Calculated properties

crystal	space group	system	experiment	functional	remark	result
NbP (niobium phosphide)	I4<sub>1</sub>md	at 4 gigapascals	NbP (I41md) at ambient pressure: highest zone-centre phonon 391 cm⁻¹ (single crystal, Raman at room temperature)	PET-OMAD-S+D3(BJ) (machine-learned potential)	without LO-TO splitting	highest phonon wavenumber at q = 0 (without LO–TO splitting) 419 cm⁻¹
In<sub>2</sub>AsSb	P3m1	-	InAs0.50Sb0.50 (alloy, zinc blende, F-43m): band gap 0.11 eV (film, 5 K, magneto-infrared transmission)	PBEsol0	-	calculated energy band gap 0.00 eV
CuBiOTe	P4/nmm	-	-	DFT (PBEsol)	-	density of states N(E) averaged over approximately E<sub>F</sub> ± 0.2 eV 0.081 states/eV per atom
intermetallic FeNi<sub>3</sub>AgAl<sub>3</sub>	P4mm	-	-	PET-OMat-S (machine-learned potential)	-	E<sub>f</sub> -0.38 eV per atom